Calculated properties

With DFT-PBEsol, we obtain for Fe2GeO4 in Fd-3m a V/N of 10.4 Å^3/atom. As measured, Fe2GeO4 (Fd-3m) has a volume of 10.63 Å³/atom (diffraction).